First-principles data

[HSE] SrCu2O2 in No. 141, biaxially strained by -1% in the (100) plane: computed E_gap = 3.23 eV [observed: unstrained SrCu2O2 (I41/amd): band gap 3.3 eV (298 K)]
[mBJ] ReSTe in No. 216, biaxially strained by +2% in the (111) plane (remark: doubtful: so small a gap may close between the k-points): computed E_gap = 0.02 eV
[PBE0] MoO3 in No. 173: computed E_gap = 4.28 eV [observed: MoO3 (orthorhombic layered, Pnma): band gap 3.0 eV]
[mTASK] Mg8Pd2Ag4SnSi in C2/m, at 9 GPa: computed E_gap = 0.00 eV
[rev-vdW-DF2] TiMn2Se6 in No. 164, using the TiMn2S6 cell parameters: computed E_gap = 0.00 eV
[HSE] Co2CrGaO6 in No. 146: computed E_gap = 2.83 eV
[HSE] CdSn5O6, 2D sheet: computed E_gap = 2.29 eV
[WC] ZrVCu2Pb4 in No. 99: computed E_gap = 0.00 eV
[LDA] HgBrI in No. 36, at p = 4 GPa: computed E_gap = 0.94 eV [observed: HgBrI (alloy, Cmc21) at ambient pressure: band gap 2.7 eV (approximate absorption edge from UV-vis diffuse reflectance)]
[rev-vdW-DF2] Mn2C in No. 140: computed E_gap = 0.00 eV
[r²SCAN] SnSi5 in C222: computed E_gap = 0.53 eV
[HSE] Cs3TaSe4 in I-42m: computed E_gap = 3.14 eV